Simulation summary

GFN1-xTB (tight binding) predicts that ordered Ga0.75Al0.25As in Amm2, No. 38 has a volume of 23.4 Å³/atom. SevenNet-l3i5 (machine-learned potential) predicts that MnCoTe2 in Pmma (-3% biaxial strain in the (001) plane) has a volume of 17.1 Å³/atom. PBE+D3(BJ) predicts that V2O5 in P-1, No. 2 (+3% biaxial strain in (100), no Poisson relaxation) (remark: doubtful) has an electron effective mass of 3.26 m_e. GGA-PBEsol predicts that YSc5N6 in P-3m1, No. 164 (+2.4% biaxial strain in (0001), no Poisson relaxation) has a density of states within about 0.4 eV of the Fermi level of 0.040 states/eV per atom, an energy relative to the unstrained cell of 19.82 meV/atom and a mean in-plane stress, positive in tension of 11.02 GPa. DFT-LDA gives SiSBr2 in C2/m, No. 12 a density of states within about 0.2 eV of the Fermi level of 0.280 states/eV per atom. GGA-PBE predicts that NbSiC2 in R3m, No. 160 has a volume of 12.4 Å³/atom. r2SCAN meta-GGA gives M'-YTaO4 in P2/c, No. 13 a shortest distance from Ta to another atom of 1.873 Å. EAM (force field) gives FePt2Ni9 in Cmmm, No. 65 a volume of 11.2 Å³/atom. r2SCAN+rVV10 gives Ga3AlP3As in Cm, No. 8 (+3% axial strain in the [010] direction) an electron effective mass of 0.40 m_e. GGA-PBE predicts that FeMn2SnO6 in R3, No. 146 (remark: not the ground state; doubtful) has a magnetic moment of 1.20 μB/atom. PET-MAD-S 1.6 (machine-learned potential) predicts that Sr2TlAsI2 in P-6m2, No. 187 (+2.25% biaxial strain in (0001), no Poisson relaxation) (remark: without LO-TO splitting) has a highest zone-center phonon of 159 cm-1. PET-MAD-S 1.6 (machine-learned potential) gives KTlIn2C2 in P-6m2, No. 187 a volume of 21.8 Å³/atom. GGA-PBE gives Fe3AlO6 in R3 (-1.6% uniaxial strain along [0001]) a largest spin moment on one atom of 3.776 μB, an energy relative to the unstrained cell of 1.931 meV/atom and a uniaxial stress, positive in tension of -3.734 GPa. GGA-PBEsol gives orthorhombic BaH2 a hole mass (harmonic mean over directions) of 1.024 m_e. GGA-PBEsol gives AuAgIn3 in C2, No. 5 (remark: doubtful) a density of states within about 0.2 eV of the Fermi level of 0.368 states/eV per atom. GGA-PBEsol gives B2 FeAl (+2% axial strain in the [001] direction) a volume of 11.6 Å³/atom. In experiments on unstrained FeAl (Pm-3m), the volume is 12.32 Å³/atom (diffraction). GW (G0W0@PBE) predicts that wurtzite BeO in P63mc, No. 186 has a calculated smallest direct gap of 10.15 eV. Measurements on BeO (P63mc) find a band gap of 10.6 eV (wurtzite). PET-OMAD-S+D3(BJ) (machine-learned potential) predicts that ordered MoS1.5Se0.5 in P3m1, No. 156 (sheared by +3.6% between the [11-20] and [0001] axes) has a lowest optical phonon at the zone centre (negative if imaginary) of 32.94 cm⁻¹. PET-OMAD-S (machine-learned potential) gives SrCuO2 in Cmcm a volume of 14.0 Å³/atom. SevenNet-l3i5 (machine-learned potential) gives SnGe4C in C2, No. 5 a formation energy of 0.44 eV/atom. rev-vdW-DF2 predicts that a sheet of Hf2TiS3Se3 (+2% biaxial strain in its plane) has an electron affinity of 5.47 eV. GGA-PBEsol predicts that Sr2CeWS6 in P4/mmm, No. 123 has a formation energy of -1.24 eV/atom. GGA-PBE predicts that Hf4TiCN4 in R3m, No. 160 (-4.5% isotropic strain within the (10-10) plane) has a density of states within about 0.2 eV of the Fermi level of 0.252 states/eV per atom, an energy relative to the unstrained cell of 81.33 meV/atom and a mean in-plane stress, positive in tension of -26.90 GPa. PET-OMAD-S (machine-learned potential) gives TaNbC in P3m1, No. 156 (-1% axial strain in the [1-100] direction) a volume of 13.7 Å³/atom. RPBE gives Hf2TiVN4 in Cmmm, No. 65 (+2% isotropic strain within the (001) plane) a magnetic moment of 0.13 μB/atom. GGA-PBE predicts that cotunnite (PbCl2) (+2.4% isotropic strain within the (010) plane) has a hole mass (harmonic mean over directions) of 3.205 m_e, an energy relative to the unstrained cell of 2.355 meV/atom and a mean in-plane stress, positive in tension of 0.526 GPa. PBE+U predicts that LiSbCrO4 in P4322, No. 95 has a calculated gap between filled and empty bands at the mesh's k-points, which can be wider than the band gap (0 if under 0.1 eV) of 0.85 eV. GGA-PBE gives a 2D sheet of ordered W0.5Mo0.5Te2 a density of states at the Fermi level of 0.187 states/eV per atom. GGA-PBEsol gives ordered Hf0.25Ti0.75Si in Pmc21, No. 26 a density of 5.970 g/cm³, a mean distance to the nearest neighbour of 2.485 Å, a lattice constant a of 3.657 Å, a lattice constant b of 10.06 Å and a lattice constant c of 6.570 Å. GGA-PBEsol predicts that CaPbO2 in Pmma, No. 51 has a transverse speed of sound in a polycrystal of 1.649 km/s and an elastic Debye temperature of 219.9 K. PET-OMat-S (machine-learned potential) predicts that h-BN (initial space group P63/mmc) (remark: doubtful: it includes the strain energy of another functional's geometry) has an energy relative to the P-6m2 structure of 9.46 meV/atom. PET-OMat-S (machine-learned potential) gives ordered In0.5Ga0.5N in Cm, No. 8 (+0.5% axial strain in the [010] direction) an energy relative to the unstrained cell of 0.221 meV/atom and a uniaxial stress, positive in tension of 1.023 GPa.